Calculations on D022 NbPd3 [#139] with r2SCAN yield a density of states within about 0.2 eV of the Fermi level of 0.467 states/eV per atom and a mean Fermi velocity of 4.667 10⁵ m/s.

Experiment gives bulk MgO (Fm-3m) a band gap of 7.8 eV. With HSEsol, we obtain for a (001)-oriented sodalite-type magnesium monoxide surface (9.4 Å film) a theoretical band gap of 1.8 eV.

Calculations on the point defect P_Sb^× in GaInPSb [#160] (28-atom cell) with revPBE yield a density of states within about 0.4 eV of the Fermi level of 0.118 states/eV per atom.

Calculations on a (001)-oriented MgPb surface [#51] (5.3 Å film) with PET-MAD-S 1.6 (machine-learned potential) (remark: doubtful) yield a surface energy of 0.4 J/m².